{"formula": "triclinic Ca3Ga3N5", "sg": "No. 2", "xc": "r2SCAN", "ΔEf [eV atom⁻¹]": -0.85}
{"formula": "tetragonal gadolinium oxybromide (GdOBr)", "sg": "No. 129", "xc": "r²SCAN+rVV10", "incompressibility [GPa]": 40}
{"formula": "tetragonal RuZnSn4", "sg": "No. 140", "xc": "r2SCAN", "σ_abs/V for a small spherical nanoparticle in water at λ = 400–700 nm [μm²/μm³]": 7.4, "σ_abs/V for a small spherical nanoparticle in water at λ = 700–1350 nm [μm²/μm³]": 2.2}
{"formula": "monoclinic AgCuO2", "sg": "No. 5", "xc": "r²SCAN+U", "volume [Å3/atom]": 12.5, "lab value": "AgCuO2 (R-3m): volume 12.39 Å³/atom (diffraction)"}